Simulation summary

1. ordered Mg0.5Cd0.5S (R3m): r²SCAN volume 24.0 Å³ per atom
2. ordered In0.5Ga0.5S (I4/mcm): GGA-PBEsol formation energy -0.55 eV per atom
3. ilmenite-type CaSnO3: CAM-B3LYP lowest optical phonon at the zone centre (negative if imaginary) 160.8 cm⁻¹
4. Hf2SnS3Se3 (P3m1): rVV10 shear modulus (Hill average) 22.44 GPa, Young's modulus (Hill average) 55.93 GPa, elastic constant C11 116.3 GPa, elastic constant C12 27.97 GPa, elastic constant C13 12.83 GPa
5. InAl2P2As (P3m1), (10-10)-plane biaxial strain: +3%: GGA-PBEsol energy relative to the unstrained cell 17.59 meV/atom, mean in-plane stress, positive in tension 4.014 GPa
6. CaO3 (Aea2), +1% biaxial strain in the (001) plane: SevenNet-0 (machine-learned potential) volume 13.0 Å³ per atom
7. PtGeSi (Imm2): optB88-vdW (remark: without LO-TO splitting) highest zone-center phonon frequency 246 cm⁻¹
8. In3AlP2Sb2 (Pmm2): GGA-PBEsol lowest optical phonon at the zone centre (negative if imaginary) 32.93 cm⁻¹, mean lattice thermal conductivity at 300 K 8.546 W/(m K), mean lattice thermal conductivity at 300 K with a single isotope of each element 8.579 W/(m K)
9. CaFe2Si2 (I4/mmm), uniaxial strain ∥ [100]: -1%: GGA-PBEsol (remark: without LO-TO splitting) highest zone-center phonon frequency 417 cm⁻¹
10. ordered Mg0.6Zn0.4Se (I-4m2): r²SCAN (remark: doubtful: two programs disagree under PBEsol) birefringence (extraordinary less ordinary index) -0.033
11. Hf4SSe5Te2 (Pm): r²SCAN+SOC (remark: doubtful: it includes the strain energy of another functional's geometry) formation energy -1.25 eV per atom
12. Cd4ZnSeTe4 (I-4m2): PET-MAD-S 1.6 (machine-learned potential) volume 32.5 Å³ per atom
13. Ba4SbAs3O14 (C2/m): HSE (remark: doubtful: it includes the strain energy of another functional's geometry) energy of mixing from Ba2Sb2O7 and Ba2As2O7 in the Imma structure -16.07 meV/atom
14. Ti6Nb2CN (Fm-3m): HSE computed band gap 0.00 eV
15. BaAu2SiO3Se (P1): PBEsol+D3 computed smallest direct gap 1.341 eV
16. HgPb2ICl3 (Cm): GGA-PBEsol mean electron effective mass 0.28 electron masses
17. Ba2FeTaO6 (Fm-3m), constrained to the Ba2AlTaO6 lattice: GGA-PBEsol (remark: without LO-TO splitting) highest zone-center phonon frequency 804 cm⁻¹
18. Sn2PbGe3Te6 (P1): r²SCAN transverse speed of sound in a polycrystal 1.712 km/s, elastic Debye temperature 179.4 K
19. Ti2V2NiZn (I-4m2): DFT-LDA density of states within about 0.4 eV of the Fermi level 1.206 states/eV per atom
20. MnGa4 (Im-3m), (001)-plane biaxial strain: +1%: GGA-PBEsol density of states within about 0.4 eV of the Fermi level 0.412 states/eV per atom, highest zone-centre vibration of the computed cell 340.5 cm⁻¹, largest spin moment on one atom 1.083 μB, energy relative to the unstrained cell 2.046 meV/atom, mean in-plane stress, positive in tension 1.911 GPa [experiment: MnGa4 (Im-3m): ordered moment = 0.8 μB (for Mn, at 1.5 K, by neutron powder diffraction, on a polycrystal)]
21. Li3ErBi2 (P-3m1): GGA-PBEsol net magnetic moment 0.43 μB per atom
22. Sr2CdBiSb (Cmc21): GGA-PBEsol shear modulus (Hill average) 18.46 GPa, Young's modulus (Hill average) 46.37 GPa, Poisson's ratio (Hill average) 0.256, longitudinal speed of sound in a polycrystal 3.015 km/s, transverse speed of sound in a polycrystal 1.726 km/s
23. SrCa2O3 (P-3m1): MACE-MPA-0+D3(BJ) (machine-learned potential) formation energy -3.14 eV per atom
24. Li2SnO3 (Cmmm): WC lowest optical phonon at the zone centre (negative if imaginary) 206.2 cm⁻¹